DFT results

Formula, Space group, Method, Average volume per atom [Å3/atom], lab value
Cr₃C₂ (trichromium dicarbide), Pnma, "PET-OMat (a learned potential that was trained on PBE), at its own relaxed structure and not DFT's", 9, volume 8.98 Å³/atom (diffraction)
chalcopyrite lithium gallium ditelluride, I4̄2d, PBEsol, 29, -